[DFT-r2SCAN] TaW4CrN6 (P-6m2): volume per atom = 10.3 Å3/atom
[DFT-PBEsol] Cs₂SnCl₂At₂ (I4/mmm), at p = 2 GPa: me* = 0.20 m0
[DFT-HSE06] α-PbO2-type SnO₂ (Pbcn), [001] axis strained uniaxially by +2.4%: volume per atom = 11.9 Å3/atom [lab value: unstrained SnO2 (P42/mnm): volume 11.97 Å³/atom (diffraction)]
[DFT-r2SCAN] VPt₄Si₅ (vanadium platinum silicide) (P3m1), (0001) plane strained biaxially by +2.4%, remaining dimensions unchanged: average nearest-neighbor distance = 2.470 Å, shortest Pt nearest-neighbour distance = 2.412 Å, maximum first-shell Pt–neighbour separation r_max = 2.898 Å
[PET-MAD-S 1.6+D3(BJ) (machine-learned potential)] rock-salt KBr (Fm-3m), -3% uniaxial strain along [111]: volume per atom = 34.7 Å3/atom [lab value: unstrained KBr (Fm-3m): volume 35.69 Å³/atom (diffraction)]
[r²SCAN+D3(BJ)] PdTe₂Br₆ (P1̄), at p = 6 GPa: hole effective mass (harmonic mean over directions) = 0.584 m0
[DFT-r2SCAN] KBr₃ (potassium bromide) (R3̄m): elastic modulus C11 = 8.26 GPa, elastic modulus C12 = 7.30 GPa, elastic modulus C13 = 9.18 GPa, elastic modulus C33 = 23.90 GPa, elastic modulus C44 = 0.02 GPa
[DFT-r2SCAN] AgScSe₂ (silver scandium selenide) (P3m1): me* = 0.89 m0
[MACE-MPA-0 (machine-learned potential)] Sn₉Si₂C (P3m1): bulk modulus B = 46 GPa
[MACE-MPA-0 (machine-learned potential)] intermetallic Ta₈In (I4/mmm): bulk modulus B = 188 GPa
[OFR2] intermetallic WPd₂Cu (Fmmm): electronic DOS in a window of about ±0.4 eV centered on the Fermi energy = 0.753 states/eV per atom
[r²SCAN+rVV10] FeWS₂Se₂ (C2/m), in the unit cell of SnWS₂Se₂: magnetic moment = 0.61 μ_B/atom
[DFT-r2SCAN] LaRuSnSi (lanthanum ruthenium tin silicide) (P2₁/m): calculated density = 7.384 g/cc, average nearest-neighbor distance = 2.617 Å, length of lattice vector a = 4.558 Å, b = 4.382 Å, c-axis lattice parameter = 8.935 Å, β (conventional cell) = 102.9 °
[vdW-DF2] intermetallic Pt₂Mg₃ (P3̄m1) (remark: without LO-TO splitting): highest-frequency Γ mode without LO–TO splitting = 261 cm-1
[SevenNet-0 (machine-learned potential)] Ti₅PbSi₂ (titanium lead silicide) (I4/mcm): bulk modulus B = 97 GPa
[DFT (LDA)] intermetallic Au₅Ag (P6̄2m): ΔHf = -0.03 eV atom⁻¹